r2SCAN meta-GGA gives Sb_As (next to 1 As) in InAlAs₂ (Amm2, No. 38) (1 out of 18) (remark: doubtful: it includes the strain energy of another functional's geometry) a substitution energy E_sub of 0.0 eV.
DFT (PBEsol) predicts that Mn_Cu in Mg₆LaCu₂ (P4/mmm, No. 123) (x_Mn = 25%) has a M_tot per cell of 3.265 μB and a largest local spin magnetic moment μ_spin of 3.406 μB.
OFR2 gives Zn_Al in LaYPd₄Al₂ (P6̄m2, No. 187) (1 out of 8) a density of electronic states g(E) within roughly 0.4 eV on either side of the Fermi level of 0.544 states/eV per atom.
r2SCAN meta-GGA gives a (100) slab of TiAl₃N₄ (I4/mmm, No. 139) (8.2 Å thick) a mean nearest-neighbour distance of 2.001 angstrom, a z_max − z_min of the slab's atomic positions of 6.298 angstrom and a shortest interatomic distance of 1.975 angstrom.
r2SCAN meta-GGA predicts that V_Mg (q = 0) (next to 4 Ag, 8 Mg and 2 Zn) in Mg₅Ag₂Zn (Pbam, No. 55) (supercell of 32 atoms) has a density of electronic states g(E) within roughly 0.4 eV on either side of the Fermi level of 0.287 states/eV per atom.
DFT (PBEsol) gives Ca₂LaN₂ (R3̄m, No. 166) an enthalpy of formation of -1.0 eV per atom.
r2SCAN meta-GGA predicts that Ta₄NbW (P4/mmm, No. 123) has an average volume per atom of 18 Å³ per atom.
SCAN gives RbO₃I (R3m, No. 160) a calculated largest energy gap near the Fermi level of 3.068 eV and a calculated E_LUMO − E_HOMO of 3.068 eV. Experiment gives it an optical gap of 4.0 eV (at an unstated temperature).
HSE06 hybrid DFT gives a (001) slab of Na₅InS₄ (P2₁/m, No. 11) (15.6 Å thick) an electron affinity χ of 1.7 eV.
DFT-LDA gives Se substituting for P in V3P (Pm-3n) (1 in 8) (remark: doubtful: it includes the strain energy of another functional's geometry) a substitution energy E_sub of 1.3 eV.
DFT (PBEsol) gives Ga_Pt (q = 0) (next to 2 Ga, 8 Pt and 2 Ti) in TiPt₆Ga (P4/mmm, No. 123) (32-atom supercell, referenced to the pure elements) (remark: doubtful) a defect formation energy of -0.3 eV.
r2SCAN meta-GGA predicts that a (101̄0) slab of La₂Cu₃Ga₆ (P6̄2m, No. 189) (6.6 Å thick) has a density of electronic states g(E) within roughly 0.2 eV on either side of the Fermi level of 0.716 states/eV per atom.
r²SCAN+SOC predicts that a (010) slab of MnP-type iridium monosilicide (6.5 Å thick) has a work function Φ of 4.8 eV. When IrSi (Pnma) is measured, the work function is 5.08 eV (photoemission in UHV).
HSE06 hybrid DFT gives a (112̄0) slab of HfZr₂TiN₄ (P6̄m2, No. 187) (4.6 Å thick) a calculated band gap of 0.0 eV.
r2SCAN meta-GGA gives a (100) slab of IrCoNi₂Al₄ (I4mm, No. 107) (10.0 Å thick) a mean nearest-neighbour distance of 2.443 angstrom, a z_max − z_min of the slab's atomic positions of 8.312 angstrom and a shortest interatomic distance of 2.374 angstrom.
r2SCAN meta-GGA gives Co₆PdPtNi (Cm, No. 8) a net magnetic moment μ of 1.4 μ_B/atom.
DFT (PBEsol) predicts that CaIrGaSn (Cmc21) has a compression modulus of 80 GPa.
r²SCAN+D3(BJ) gives InSe₂ (C2/m, No. 12) an average volume per atom of 26 Å³ per atom.
r2SCAN meta-GGA predicts that La3RuIn (P63/mmc) has an a of 7.629 angstrom, a lattice constant c of 5.978 angstrom, a ρ_calc of 6.971 g/cm³, a mean nearest-neighbour distance of 2.966 angstrom and a shortest interatomic distance of 2.803 angstrom.
HISS predicts that a (112̄0) slab of In₃AlAs₄ (P3m1, No. 156) (6.3 Å thick) (remark: doubtful: it includes the strain energy of another functional's geometry) has a surface energy of 0.6 J/m^2.
r2SCAN meta-GGA predicts that Gd substituting for Ca in CaF2 (Pnma) (1 in 8) (remark: doubtful) has a M_tot per cell of 6.183 μB and a largest local spin magnetic moment μ_spin of 6.243 μB.
HSE12s predicts that Ni substituting for Li in a sheet of LiH2N (8.33% Ni) (remark: doubtful) has an electron affinity χ of 1.3 eV.
DFT (PBEsol) predicts that a (100) slab of Zn₃SSeTe (Imm2, No. 44) (10.1 Å thick) has an ionization potential (IP) of 5.3 eV.
BLYP gives V_O (q = 0) (site 2 of 2) in IrAl₂O₆ (P4₂/mnm, No. 136) (supercell of 36 atoms) a density of electronic states g(E) within roughly 0.4 eV on either side of the Fermi level of 0.450 states/eV per atom.
N12 gives SnGe₂Si₂ (C2/m, No. 12) (remark: doubtful: it includes the strain energy of another functional's geometry) an enthalpy of formation of 0.1 eV per atom.
PET-OMat-S (machine-learned potential) predicts that P_In (q = 0) in InGa₂P₃ (P2, No. 3) (24-atom supercell, referenced to the pure elements) has a defect formation energy of 2.1 eV.
rSCAN predicts that Si_P in biphosphammite (H₆PNO₄) (1 out of 4) (remark: doubtful: it includes the strain energy of another functional's geometry) has a substitution energy E_sub of 1.2 eV.
DFT (PBEsol) predicts that the (110) surface of PdCuAl2 (Fm-3m) (6.4 Å film) (remark: doubtful) has a work function Φ of 4.8 eV.
r2SCAN meta-GGA predicts that Ti_Au (q = 0) in Ti₃AuAl₂ (P4/mmm, No. 123) (24-atom supercell, referenced to the pure elements) has a defect formation energy of 1.2 eV.
PET-MAD-S 1.6+D3(BJ) (machine-learned potential) gives a sheet of GaSF (R3m) (2 layers) an energy of cleavage of 0.7 J/m^2.
r2SCAN meta-GGA predicts that Sr₄MgZnSb₂As₂ (Cm, No. 8) has a hole effective mass mh* harmonically averaged over directions of 0.364 m0 and an alloy formation enthalpy from the Cm parent compounds Sr₄MgZnSb₄ and Sr₄MgZnAs₄ of 3.014 meV/atom.
r²SCAN+rVV10 predicts that Ca₄HfPtO₈ (P2/m, No. 10) has a conduction-band effective mass of 1.26 m0.